Calculated properties

crystal; space group; case; functional; remark; result; observed
Y3C2I; P-3m1; N substituting for C, 1 in 8; revPBE; doubtful: it includes the strain energy of another functional's geometry; substitution energy E_sub -2.14 eV; -
Li₂ZrTeO₆; R3; Heᵢ⁰, 40 atoms/cell; mBJ; -; "calculated largest eigenvalue gap in the neighborhood of the Fermi level 4.187 eV; calculated gap between the highest occupied and lowest unoccupied levels 4.187 eV"; undoped Li2ZrTeO6 (R3): band gap 4.06 eV
γ-Ba₄Ta₂O₉; P6₃/m; -; PBE0@PBE; -; "calculated largest eigenvalue gap in the neighborhood of the Fermi level 6.497 eV; calculated gap between the highest occupied and lowest unoccupied levels 6.497 eV"; -
Ti₂CN; P4/mmm; (110)-oriented surface, slab thickness = 4.2 Å; DFT (PBEsol); -; electronic density of states near the Fermi level (within about 0.2 eV) 0.356 states/eV per atom; -
indium scandium oxide InScO₃; C2/m; (100)-oriented surface, slab thickness = 17.2 Å; DFT (LDA); -; valence band maximum below the vacuum level 6.52 eV; -
ZrTi2; P6/mmm; neutral Ti-on-Zr antisite, 36-atom cell, Zr-rich; DFT (PBEsol); -; ΔEf -0.02 eV; -
indium gallium arsenide InGa₃As₄; Amm2; V_As⁰ (next to 2 Ga and 2 In), 32 atoms/cell; DFT (r2SCAN); -; "average outward breathing displacement of the defect's nearest neighbours -0.250 angstrom; greatest distance moved by any host atom 0.562 angstrom"; -
nickel boride Ni₂B; I4/mcm; P_B, 1 in every 8 substituted; DFT (PBEsol); -; substitution energy E_sub -0.16 eV; -
niobium molybdenum silicide NbMoSi₄; Cmmm; (100)-oriented surface, slab thickness = 4.6 Å; DFT (PBEsol); -; electron work function 4.49 eV; -
titanium molybdenum silicide TiMoSi₂; Pmn2₁; (100)-oriented surface, slab thickness = 5.9 Å; DFT (PBE); -; electron work function 4.41 eV; -
CoAl intermetallic; R-3m; (10-10)-oriented surface, slab thickness = 6.2 Å; DFT (PBEsol); -; total magnetic moment per atom 0.32 μ_B/atom; -
cadmium gallium tantalum phosphide Cd₂GaTaP₄; Pmm2; Si_P (next to 2 Cd and 2 Ta), 1 in every 16 substituted; PET-OMat-S (machine-learned potential); -; substitution energy E_sub 1.94 eV; -
Cd₂AsBr; P3m1; (11-20)-oriented surface, slab thickness = 6.7 Å; DFT (PBEsol); -; valence band maximum below the vacuum level 5.31 eV; -
copper indium gallium oxide Cu₂InGaO₄; P-3m1; -; DFT (PBEsol); doubtful; directionally averaged hole effective mass (harmonic mean) 2.850 m_0; -
SnSi₅C₆; P3m1; Hᵢ⁰, 36-atom host supercell, chemical potentials taken from the elemental phases; DFT (r2SCAN); doubtful: it includes the strain energy of another functional's geometry; ΔEf 2.44 eV; -
Y₂LuScTa₄O₁₆; C2; -; DFT (PBE); -; conduction-band effective mass 1.47 m_0; -
GeSiO₄; P-42₁m; (100)-oriented surface, slab thickness = 4.3 Å; PBE0@PBE; -; calculated lowest direct band-gap energy E_dir 5.827 eV; -
La2Cl3Br3; Pm; Se substituting for Cl (next to 4 Br, 4 Cl and 3 La), 16.7% Se; PBE+D3(BJ); -; "net μ_spin per cell 1 Bohr magnetons; maximum spin magnetic moment on a single atom 0.815 Bohr magnetons"; -
gallium aluminum oxide Ga₃AlO₆; R3; -; DFT (PBEsol); -; incompressibility 225 GPa; -
hafnium zirconium oxide HfZr₃O₈; Immm; V_O⁰ (site 1 of 3), 24-atom host supercell, chemical potentials taken from the elemental phases; DFT (PBE); -; ΔEf 6.76 eV; -
scandium indium gallium oxide Sc₂InGaO₆; R3; -; DFT (r2SCAN); -; conduction-band effective mass 0.44 m_0; -
Mn2CoNi; P4/mmm; -; MEAM (force field); doubtful: it relaxed to a cell whose proportions differ from the given one's by over 8%; atomic volume 11.5 Å3/atom; -
TiSn2Se6; -; In substituting for Sn in a sheet, 1 in 6; DFT (PBEsol); -; electron work function 5.93 eV; -
C54-TiSi₂; -; (001)-oriented surface, slab thickness = 8.5 Å; DFT (PBEsol); -; E_surf 2.16 J m-2; -